Computed values

## TiNi6Al (space group P4/mmm)
r²SCAN results
remark: the magnetic order is undecided
site magnetic moment (max.): 0.20 μB
saturation magnetisation μ_0M_s: 0.07 T
magnitude of the spin polarization at the Fermi level: 74 %
magnetic energy difference ΔE = E$_{other}$ − E$_{FM}$ (lowest-energy other order): 2 meV per magnetic atom

## Hf2Fe3Si (space group P63/mmc)
r²SCAN results
formation energy: -0.5 eV atom⁻¹

## Mn2BC (space group Cmcm)
r²SCAN results
formation energy: -0.2 eV atom⁻¹

## RbBrCl (space group I4/mmm)
HSE results
theoretical E$_g$^dir: 3.32 eV

## K$_2$Ag$_2$SnSe$_4$ (space group Ibam)
r²SCAN results
average volume per atom: 28 A^3/atom
experiment: K2Ag2SnSe4 (P2/c): volume = 27.74 Å³/atom (diffraction)

## Ca2LaVO6 (space group Cmc21)
r²SCAN results
average volume per atom: 15 A^3/atom

## CuCoSCl (space group I212121)
r²SCAN results
theoretical E$_g$^dir: 1.08 eV

## rutile-type MnF$_2$, share: 50
PBE0 with 50% exact exchange results
band gap calculated using PBE0 with 50% Hartree–Fock exchange: 8.94 eV
experiment: band gap = 9.0 eV (rutile)